{"compound": "Mo₃W₂TaC₆", "space_group": "P3m1", "method": "revPBE", "DOS within ~0.4 eV of EF [states/eV per atom]": 0.286}
{"compound": "Si3GeC2", "space_group": "Cc", "method": "HSE06", "computed electronic band gap [eV]": 0.85}
{"compound": "InLiCs₂Cl₆", "space_group": "R3̄m", "method": "PBEsol", "atomic volume [Å^3/atom]": 27.3, "lab value": "volume = 28.02 Å³/atom (diffraction)"}
{"compound": "Zn₂MgO₃", "space_group": "P6₃mc", "method": "PBEsol", "a-axis lattice constant [angstrom]": 3.256, "unit-cell parameter c [angstrom]": 15.50, "ρ [g/cc]": 4.739, "mean NN distance [angstrom]": 1.973, "distance from zinc to the closest atom in its first coordination shell [angstrom]": 1.976, "longest Zn bond length in the first coordination shell [angstrom]": 1.986}
{"compound": "Cr₄BiLiO₈", "space_group": "I4̄m2", "system": "uniaxially strained by +3.6% along [100], zero transverse strain", "method": "PBEsol", "mean NN distance [angstrom]": 2.016, "distance from bismuth to the closest atom in its first coordination shell [angstrom]": 2.180, "longest Bi bond length in the first coordination shell [angstrom]": 2.202}
{"compound": "Sc₂SeTe₂", "system": "two-dimensional (2D) nanosheet, -2.4% in-plane uniaxial strain perpendicular to the shortest lattice vector", "method": "GLLB-SC", "remark": "doubtful", "electron effective mass m* [m_0]": 0.45}
{"compound": "InAlZnO4", "space_group": "R3m", "system": "+2% biaxial strain in the (0001) plane, other dimensions held", "method": "PBE", "remark": "doubtful", "directionally averaged hole effective mass (harmonic mean) [m_0]": 2.041}
{"compound": "ZnPtLi₂", "space_group": "P4/mmm", "method": "RPBE", "remark": "doubtful: it includes the strain energy of another functional's geometry", "E_form [eV atom⁻¹]": -0.34}
{"compound": "L12 Ni₃Mn", "method": "vdW-DF-cx", "total magnetic moment per atom [μB per atom]": 1.13, "lab value": "saturation moment per atom = 1.02 μB (Cu3Au type (L1_2))"}
{"compound": "Sn₂CdAg₅", "space_group": "Pmm2", "method": "PBEsol", "atomic volume [Å^3/atom]": 18.8}
{"compound": "ordered SnS₀.₂₅Te₀.₇₅", "space_group": "Pm", "method": "optB88-vdW", "computed lowest direct band-gap energy E_dir [eV]": 0.238}
{"compound": "h-BN", "space_group": "P6₃/mmc", "system": "biaxial ε∥ = -1.5%, (0001) plane", "method": "HSE06@PBE", "computed lowest direct band-gap energy E_dir [eV]": 4.975, "lab value": "BN (hexagonal (h-BN), P63/mmc): smallest direct gap = 6.4 eV (film, 300 K, photocurrent spectroscopy)"}
{"compound": "baddeleyite-type HfO₂", "method": "HSE06", "computed electronic band gap [eV]": 5.69, "lab value": "band gap = 5.7 eV (monoclinic)"}
{"compound": "wurtzite GaAs", "space_group": "P63mc", "system": "-1.2% biaxial strain in the (0001) plane", "method": "PBE+D3(BJ)", "atomic volume [Å^3/atom]": 22.7, "lab value": "unstrained GaAs (F-43m): volume = 22.59 Å³/atom (diffraction)"}
{"compound": "CaF2-type Al₂Pt", "system": "biaxial ε∥ = +1%, (001) plane", "method": "PBE", "atomic volume [Å^3/atom]": 17.6, "lab value": "unstrained Al2Pt (Fm-3m): volume = 17.20 Å³/atom (diffraction)"}
{"compound": "ZrNbN2", "space_group": "P-6m2", "system": "+2.4% uniaxial strain along [11-20]", "method": "PBE", "DOS within ~0.2 eV of EF [states/eV per atom]": 0.421, "mean Fermi velocity ⟨vF⟩ [10⁵ m/s]": 4.102, "ΔE vs. the undeformed cell [meV/atom]": 8.304, "uniaxial stress σ (positive in tension) [GPa]": 9.711}
{"compound": "Ga₂InPAs₂", "space_group": "P3m1", "system": "+3% uniaxial strain parallel to [112̄0]", "method": "PBE", "a-axis lattice constant [angstrom]": 4.110, "unit-cell parameter c [angstrom]": 10.08, "ρ [g/cc]": 4.809, "mean NN distance [angstrom]": 2.494, "distance from indium to the closest atom in its first coordination shell [angstrom]": 2.579, "longest In bond length in the first coordination shell [angstrom]": 2.609}
{"compound": "HfLi₂O₃", "space_group": "C2/m", "system": "biaxial ε∥ = +2%, (001) plane", "method": "LDA", "remark": "without LO-TO splitting", "highest optical phonon frequency at Γ [cm⁻¹]": 648}
{"compound": "Ti₃S₂Se₄", "space_group": "P3̄m1", "method": "r²SCAN+D3(BJ)+SOC", "remark": "doubtful: it includes the strain energy of another functional's geometry", "E_form [eV atom⁻¹]": -1.39}
{"compound": "Sn₂TiZrS₈", "space_group": "C2/m", "system": "biaxial ε∥ = -3.6%, (001) plane", "method": "HSE03", "computed lowest direct band-gap energy E_dir [eV]": 0.699}
{"compound": "Li₄Mg₂SiSn", "space_group": "Cmm2", "system": "+1% uniaxial strain parallel to [001]", "method": "PBEsol", "atomic volume [Å^3/atom]": 17.4}
{"compound": "In₄Fe₂Lu₅", "space_group": "Pbam", "method": "PBE", "a-axis lattice constant [angstrom]": 7.748, "length of lattice vector b [angstrom]": 17.80, "unit-cell parameter c [angstrom]": 3.583}
{"compound": "SnNaP", "space_group": "P6₃mc", "system": "biaxial ε∥ = +1%, (101̄0) plane", "method": "HSE06", "computed electronic band gap [eV]": 1.04, "lab value": "unstrained SnNaP (P63mc): optical gap = 0.95 eV (from a Tauc plot for an indirect gap, at an unstated temperature, by diffuse reflectance)"}
{"compound": "MoAg₃", "space_group": "Fm3̄m", "method": "r²SCAN", "remark": "not the ground state; doubtful: the cell isn't fully relaxed", "computed electronic band gap [eV]": 0.00}
{"compound": "ZnCdSeTe", "space_group": "P3m1", "system": "biaxial ε∥ = +1.5%, (101̄0) plane", "method": "PBEsol+D3(BJ)", "remark": "doubtful: it includes the strain energy of another functional's geometry", "ΔE vs. the undeformed cell [meV/atom]": 14.88}
{"compound": "PdAuGe2", "space_group": "Pmn21", "method": "PBE", "E_form [eV atom⁻¹]": -0.18}
{"compound": "NbW₂TiC₄", "space_group": "Pmm2", "system": "under an applied pressure of 5 GPa", "method": "PBEsol", "computed electronic band gap [eV]": 0.00}
{"compound": "LiInO2", "space_group": "P4/mmm", "system": "started as P4/mmm", "method": "r²SCAN", "atomic volume [Å^3/atom]": 10.2}
{"compound": "Li8HfO6", "space_group": "R-3", "system": "at 2.5 GPa", "method": "PBEsol", "computed lowest direct band-gap energy E_dir [eV]": 5.734}
{"compound": "NiPtFeMn", "space_group": "Pmmm", "system": "+1.6% uniaxial strain parallel to [100]", "method": "PBE", "a-axis lattice constant [angstrom]": 3.717, "length of lattice vector b [angstrom]": 3.745, "unit-cell parameter c [angstrom]": 3.771, "ρ [g/cc]": 11.53, "mean NN distance [angstrom]": 2.638, "distance from manganese to the closest atom in its first coordination shell [angstrom]": 2.638}
{"compound": "Sb₂SeTe₂", "system": "two-dimensional (2D) nanosheet", "method": "PBE", "a-axis lattice constant [angstrom]": 4.229, "mean NN distance [angstrom]": 2.975, "vertical distance between the top and bottom atoms [angstrom]": 7.285, "distance from tellurium to the closest atom in its first coordination shell [angstrom]": 3.007, "longest Te bond length in the first coordination shell [angstrom]": 3.182}
{"compound": "antiperovskite SnCo₃C", "system": "+2.4% equibiaxial strain in (001), other strain components zero", "method": "r²SCAN", "DOS within ~0.2 eV of EF [states/eV per atom]": 0.397, "spin polarization around the Fermi energy [%]": -35.25, "largest atomic spin magnetic moment [μB]": 1.079}